DFT results

crystal & space group & system & theory & result & experimental value \\
\hline
anatase-type zirconia & - & - & rigid-ion Morse (force field) & volume 14 Å³/atom & ZrO2 (P21/c): volume = 11.70 Å³/atom (diffraction) \\
FePtPdNi & Pmmm, orthorhombic & +0.75% equibiaxial strain in (010) & LAK & net magnetization 1.3 μ_B/atom & - \\
rhombohedral bismuth ferrite & - & +1.2% equibiaxial strain in (0001) & PBE & calculated E_gap 0.9 eV & - \\
zinc-blende GaN & F-43m & - & LDA & orientationally averaged electronic relative permittivity ε_r,∞ 5.747 & electronic permittivity = 5.3 (zincblende, 300 K) \\